{"compound": "Na2Al2SSe3", "space_group": "C2", "system": "neutral Se vacancy (site 2 of 2), 48-atom cell, from the pure elements", "method": "DFT-HSE06", "remark": "doubtful: it includes the strain energy of another functional's geometry", "defect formation enthalpy ΔHf [eV]": 3.13}
{"compound": "NaSr2O6I", "space_group": "Fm-3m", "method": "DFT-PBEsol", "Voigt–Reuss–Hill shear modulus [GPa]": 51.46, "isotropic Young's modulus in the Voigt–Reuss–Hill (VRH) scheme [GPa]": 129.9, "elastic constant C11 [GPa]": 190.2, "elastic constant C12 [GPa]": 41.73, "elastic constant C44 [GPa]": 40.11, "Poisson's ratio νH in the Hill approximation": 0.263}
{"compound": "GaInSTe", "space_group": "No. 164", "system": "freestanding sheet, 2 layers", "method": "rVV10", "cleavage energy Ecl [J m⁻²]": 0.38}
{"compound": "Sc6AlN7", "space_group": "R-3", "system": "neutral N interstitial, 28-atom cell, from the pure elements", "method": "AM05", "remark": "doubtful: it includes the strain energy of another functional's geometry", "defect formation enthalpy ΔHf [eV]": 2.73}
{"compound": "Cl2IV", "space_group": "No. 38", "system": "neutral I-on-Cl antisite (I_Cl) (site 2 of 3), 32-atom cell", "method": "rVV10", "N(E) within ~0.4 eV of EF [states/eV per atom]": 0.606, "spin polarization around the Fermi energy [%]": 89.78, "total spin magnetic moment of the cell [μ_B]": 16, "largest atomic spin magnetic moment [μ_B]": 1.841}
{"compound": "zinc-blende cadmium(II) selenide", "method": "HSEsol", "theoretical widest DOS gap near the Fermi level EF [eV]": 1.341, "theoretical highest occupied to lowest unoccupied eigenvalue gap [eV]": 1.341, "measured": "band gap 1.7 eV (sphalerite, 300 K, direct)"}
{"compound": "Sr3IrO6", "space_group": "R-3", "method": "DFT-r2SCAN", "remark": "not the ground state; doubtful: two programs disagree under PBEsol", "largest atomic spin magnetic moment [μ_B]": 1.407}
{"compound": "Ca5Pb3", "space_group": "P63/mcm", "system": "(10-11) surface, 13.0 Å film", "method": "HSE12s", "remark": "doubtful: it includes the strain energy of another functional's geometry", "surface energy [J m⁻²]": 0.58}
{"compound": "Cu4SbSn", "space_group": "No. 216", "system": "neutral Sb-on-Cu antisite (Sb_Cu), 24-atom cell", "method": "DFT-r2SCAN", "mean radial displacement of the defect's first coordination shell (positive outward) [Å]": 0.112, "maximum change in position of a host atom [Å]": 0.428}
{"compound": "IrMnRhTa", "space_group": "No. 119", "method": "DFT-r2SCAN", "N(E) within ~0.4 eV of EF [states/eV per atom]": 0.650, "largest atomic spin magnetic moment [μ_B]": 3.642}
{"compound": "Cl6Cs2NaTi", "space_group": "No. 225", "system": "(110) slab, 10.9 Å film", "method": "DFT-PBEsol", "work function φ [eV]": 3.89}
{"compound": "Al5PdY", "space_group": "No. 123", "system": "In atom occupying a Pd lattice site (In_Pd), 1 in 4", "method": "DFT-r2SCAN", "a [Å]": 4.354, "cell length c [Å]": 6.935, "average distance from the impurity site to the 8 nearest atoms [Å]": 2.711, "atomic volume change ΔΩ/Ω0 [%]": 3.173}
{"compound": "Cl3I2In5", "space_group": "No. 12", "system": "(100) slab, 19.0 Å film", "method": "HSE03", "theoretical smallest valence-to-conduction band gap at the same k-point [eV]": 2.104}
{"compound": "Be12Nb", "space_group": "No. 139", "system": "neutral Be-site vacancy (V_Be) (14-fold site), 52-atom cell", "method": "DFT-r2SCAN", "mean radial displacement of the defect's first coordination shell (positive outward) [Å]": 0.016, "maximum change in position of a host atom [Å]": 0.080}
{"compound": "AlAs2B7P6", "space_group": "No. 156", "system": "neutral P-site vacancy (V_P) (site 3 of 6), 48-atom cell", "method": "DFT-PBEsol", "N(E) within ~0.4 eV of EF [states/eV per atom]": 0.225}
{"compound": "Ag6Pt7", "space_group": "No. 166", "system": "(10-11) slab, 9.0 Å film", "method": "DFT-r2SCAN", "work function φ [eV]": 4.53}
{"compound": "Si7Ti10", "space_group": "No. 162", "system": "neutral interstitial Si (Si_i), 34-atom cell, Si-rich", "method": "r²SCAN+D3(BJ)-ATM", "defect formation enthalpy ΔHf [eV]": -0.42}
{"compound": "wurtzite carborundum", "system": "Li atom occupying a Si lattice site (Li_Si), 1 in 36", "method": "DFT-HSE06", "remark": "doubtful: the moment doesn't fit the electron count, so bands are partly filled on this k-mesh", "theoretical widest DOS gap near the Fermi level EF [eV]": 2.002, "theoretical highest occupied to lowest unoccupied eigenvalue gap [eV]": 0.000, "total spin magnetic moment of the cell [μ_B]": 1.5, "largest atomic spin magnetic moment [μ_B]": 0.316, "measured": "undoped SiC (2H, P63mc): band gap 3.3 eV"}
{"compound": "n = 2 Ruddlesden–Popper O7Sr3Ti2", "system": "Bi atom occupying a Sr lattice site (Bi_Sr) (12-fold site), 1 in 6", "method": "DFT-HSE06", "remark": "doubtful: a missing or small moment may come from starting with too little spin, or none", "theoretical widest DOS gap near the Fermi level EF [eV]": 3.609, "total spin magnetic moment of the cell [μ_B]": 0.000, "largest atomic spin magnetic moment [μ_B]": 0.000, "measured": "undoped O7Sr3Ti2 (layered perovskite, I4/mmm): band gap 3.2 eV"}
{"compound": "4H-metallic silver", "system": "(11-20) slab, 5.7 Å film", "method": "DFT-HSE06", "theoretical bandgap [eV]": 0.00, "measured": "bulk Ag (Fm-3m): band gap 0 eV (a metal, no gap)"}
{"compound": "Hf4CuGaC2", "space_group": "P-6m2", "system": "Li substituting for Cu, 1 in 4", "method": "DFT-HSE06", "N(E) within ~0.4 eV of EF [states/eV per atom]": 0.404}
{"compound": "L10 IrV", "method": "PBEsol+DMFT", "maximum long-time d-shell magnetic moment in the paramagnetic phase [μ_B]": 0.321, "largest instantaneous d-electron local moment [μ_B]": 1.872, "mass enhancement factor": 1.277}
{"compound": "AsBi2In6Ti15", "space_group": "No. 69", "method": "DFT-r2SCAN", "density ρ [g/cm³]": 7.187, "mean nearest-neighbour distance [Å]": 2.875, "a [Å]": 5.903, "unit cell dimension b [Å]": 16.81, "cell length c [Å]": 17.69, "average distance from Bi to its 12 nearest neighbors [Å]": 2.961}
{"compound": "TaRh2Ni", "space_group": "P4/mmm", "system": "neutral Rh vacancy, 32-atom cell, from the pure elements", "method": "optPBE-vdW", "remark": "doubtful: it includes the strain energy of another functional's geometry", "defect formation enthalpy ΔHf [eV]": 1.95}
{"compound": "Ag4CaLaMg2", "space_group": "No. 166", "method": "TM", "N(E) within ~0.4 eV of EF [states/eV per atom]": 0.576}
{"compound": "monoclinic wolframite-type cupric tungstate", "system": "(001) slab, 5.0 Å film", "method": "AM05", "remark": "not the ground state; doubtful: the smearing may have much effect on the result", "largest atomic spin magnetic moment [μ_B]": 0.001}
{"compound": "CSi5", "space_group": "No. 36", "system": "N atom occupying a C lattice site (N_C), 1 in 6", "method": "OFR2", "N(E) within ~0.4 eV of EF [states/eV per atom]": 0.111}
{"compound": "Al5NbTi4", "space_group": "No. 8", "system": "neutral interstitial Nb (Nb_i), 30-atom cell", "method": "DFT-HSE06", "remark": "doubtful: a label or description may not fit the structure that was computed", "N(E) within ~0.4 eV of EF [states/eV per atom]": 0.513}
{"compound": "Nb5Mn", "space_group": "P4/mmm", "method": "r²SCAN+SOC", "N(E) within ~0.4 eV of EF [states/eV per atom]": 0.938}
{"compound": "Mo3Ti", "space_group": "No. 65", "method": "PET-MAD-S 1.6 (machine-learned potential)", "average volume per atom [A^3/atom]": 15.8}
{"compound": "PdCuZnAl", "space_group": "P4mm", "system": "(110) surface, 12.9 Å film", "method": "TASK", "work function φ [eV]": 4.50}
{"compound": "FeNi14Si", "space_group": "No. 123", "system": "neutral interstitial H (H_i), 32-atom cell, from the pure elements", "method": "DFT-r2SCAN", "defect formation enthalpy ΔHf [eV]": 0.12}